DFT results

Ge₂Si₃C₃ (Pm, No. 6) by DFT-HSE06 => theoretical band gap 0.0 eV
antiperovskite Ca3SnO (Pm-3m) by DFT-PBEsol => volume 22 Å³ per atom; vs measured: volume = 22.59 Å³/atom (diffraction)